DFT results

Ni₈MoV (space group P4/m, no. 83) (-1.6% axial strain in the [100] direction) was studied in DFT-HSE06, where its volume equals 11 Å3/atom.
Within MACE-MPA-0 (machine-learned potential), W₈NbTa₂ (space group C2/m, no. 12) (6 GPa) is found to have a volume of 16 Å3/atom.
Within Stillinger-Weber (force field), 6H-zinc sulfide (space group P6₃mc, no. 186) is found to have a volume of 20 Å3/atom. Experiment gives ZnS (16-layer polytype, P63mc) a volume of 19.78 Å³/atom (diffraction).
Ga₂MoNaF₆ (space group Fm3̄m, no. 225) was studied in DFT-r2SCAN, where its volume equals 15 Å3/atom.
Within rev-vdW-DF2, InNb₃ (space group P4/mmm, no. 123) is found to have a volume of 19 Å3/atom. When InNb3 (Pm-3n) is measured, the volume is 18.64 Å³/atom (diffraction).
Within DFT-r2SCAN, Ta₂Co₄Si₃Ge (space group Amm2, no. 38) is found to have a volume of 13 Å3/atom.
Ga₆AuCa (space group P4/mmm, no. 123) ((001)-plane biaxial strain: +3%) was studied in MACE-MPA-0 (machine-learned potential), where its volume equals 21 Å3/atom.
Within DFT-PBEsol, Co₂BO₃F (space group R3̄c, no. 167) (remark: not the ground state) is found to have a volume of 16 Å3/atom.
Within r2SCAN+rVV10, Ga₂BN₂Sb (space group P3m1, no. 156) is found to have a volume of 14 Å3/atom.
Within rVV10, C14H12Br4 (space group P-1) is found to have a volume of 12 Å3/atom. In the lab, it shows a volume of 12.28 Å³/atom (100 K, diffraction).
PtRh₂Mg₆ (space group P3̄m1, no. 164) ((0001)-plane biaxial strain: -1%) was studied in DFT-PBEsol, where its volume equals 16 Å3/atom.
HgMg₅S₄Se₂ (space group P3m1, no. 156) was studied in DFT-r2SCAN, where its volume equals 24 Å3/atom.
Within BEEF-vdW, Zn2ScPd3 (space group P4/mmm) is found to have a volume of 16 Å3/atom.
Ga₅InP₂As₄ (space group Pm, no. 6) ((001)-plane biaxial strain: +2.4%) was studied in DFT-HSE06, where its volume equals 24 Å3/atom.
SnGeCSi₅ (space group P222, no. 16) (+1.5% axial strain in the [001] direction) was studied in PET-MAD-S 1.6 (machine-learned potential), where its volume equals 19 Å3/atom.
alpha-nitrogen (N) (2 GPa) was studied in HSE06+D3, where its volume equals 17 Å3/atom.